First-principles data

In experiments on unstrained CaF2 (fluorite, Fm-3m), the highest zone-centre phonon is 323 cm⁻¹ (single crystal, 300 K, Raman spectroscopy). With r²SCAN, we obtain for CaF2 [Fm-3m] (+2.25% shear strain between [110] and [001]) (remark: without LO-TO splitting) a highest zone-center phonon frequency of 330 cm⁻¹.

Calculations on SrCaTe2 (strontium calcium telluride) [No. 166] with r²SCAN (remark: without LO-TO splitting) yield a highest zone-center phonon frequency of 195 cm⁻¹.